Hf2MoFe in Fm-3m, #225 / HSEsol / lowest zone-centre optic mode frequency (negative when imaginary) 150.9 cm-1
Zr3TaC2N2 in R-3m / GGA-PBEsol / incompressibility 278 GPa
L12 Fe3Ga in Pm-3m / r2SCAN+rVV10 / volume 12 Å^3/atom; vs measured: volume 12.67 Å³/atom (diffraction)
LaPd2Au4 in I4/mmm, #139 / PET-MAD-S 1.6 (machine-learned potential) / C44 21.59 GPa / Poisson's ratio (Hill) 0.396 / vL (polycrystal) 3.360 km s⁻¹ / transverse elastic wave velocity in the polycrystal 1.392 km s⁻¹ / θD from elastic constants 175.0 K
Mn2GaGe in I4mm, #107 / HSE12s (remark: doubtful: it relaxed to a cell whose proportions differ from the given one's by over 8%) / total magnetic moment per atom 2.1 μB/atom
WPt2Cu in P4/mmm, #123, ε_biax = -1.5% in the (100) plane / HISS+SOC / volume 14 Å^3/atom
Ti3Mn in Immm, #71 / PET-OMat-S (machine-learned potential) / volume 15 Å^3/atom
BaCaAu2Zn2 in P-3m1 / HSE06 hybrid DFT / density of states within about 0.2 eV of the Fermi energy 0.485 states/eV per atom
Ta8Ir in I4/mmm, #139, at the lattice parameters of V8Ir / r2SCAN meta-GGA (remark: without LO-TO splitting) / maximum zone-center phonon frequency (no LO-TO splitting) 270 cm-1
SrCaNCl in R-3m, #166 / r2SCAN meta-GGA / volume 21 Å^3/atom
W3S8O in Cmmm, #65, under 8 GPa / HSE06 hybrid DFT / volume 24 Å^3/atom
C54 titanium digermanide in Fddd, #70 / MS2 / volume 16 Å^3/atom; vs measured: volume 15.97 Å³/atom (diffraction)
CaCdGe in P4/nmm / PET-MAD-S 1.6 (machine-learned potential) / Voigt–Reuss–Hill shear modulus 31.87 GPa / aggregate Young's modulus Y (VRH) 79.54 GPa / C11 99.72 GPa / C12 20.55 GPa / C13 35.01 GPa / C33 93.32 GPa
LaRhP in I41md / HSE06 hybrid DFT / lowest zone-centre optic mode frequency (negative when imaginary) 86.59 cm-1
LaSi3 in Pmmn, #59 / GGA-PBEsol / density of states within about 0.2 eV of the Fermi energy 0.471 states/eV per atom
Pt4AgTiCu4 in Pmmm, #47 / HSE06 hybrid DFT / density of states within about 0.2 eV of the Fermi energy 0.307 states/eV per atom
ScNb2B4 in Immm, #71 / GGA-PBEsol / lowest zone-centre optic mode frequency (negative when imaginary) 191.4 cm-1 / electron-phonon coupling strength λ 0.220 / conduction-electron mean free path at 300 K 16.16 nm
LaSc4 in I4/mmm, #139 / PET-OMat-S (machine-learned potential) / Voigt–Reuss–Hill shear modulus 20.71 GPa / aggregate Young's modulus Y (VRH) 53.37 GPa / largest normal-mode wavenumber at the simulation cell's Brillouin-zone center 187.0 cm-1 / Poisson's ratio (Hill) 0.289 / vL (polycrystal) 4.219 km s⁻¹ / transverse elastic wave velocity in the polycrystal 2.300 km s⁻¹
Ta4Al3GaB4 in Cm, #8 / GGA-PBEsol (remark: doubtful: it relaxed to a cell whose proportions differ from the given one's by over 8%) / vL (polycrystal) 6.030 km s⁻¹ / transverse elastic wave velocity in the polycrystal 3.537 km s⁻¹ / θD from elastic constants 505.0 K
SrCu2Ga in R-3m, #166 / GGA-PBEsol / phonon-limited basal-plane resistivity at 300 K 9.854 μΩ·cm / 300 K lattice-scattering resistivity along c 64.10 μΩ·cm / electron-phonon coupling strength λ 0.422 / conduction-electron mean free path at 300 K 8.810 nm
BaTa2As2O11 in R-3m, #166 / CAM-B3LYP / theoretical minimum direct band gap 7.599 eV
Si3Ge in Fm-3m, #225 / HSE03 / volume 15 Å^3/atom
YZnSn2 in P4/nmm, #129, +1% equibiaxial strain in (001), other strain components zero / HSE06 hybrid DFT / density of states within about 0.2 eV of the Fermi energy 0.361 states/eV per atom / energy relative to the unstrained structure 2.089 meV atom⁻¹ / average in-plane stress (tensile positive) 1.550 GPa
Y3Zn2Al in P4/mmm, #123 / rev-vdW-DF2 / density of states within about 0.2 eV of the Fermi energy 0.868 states/eV per atom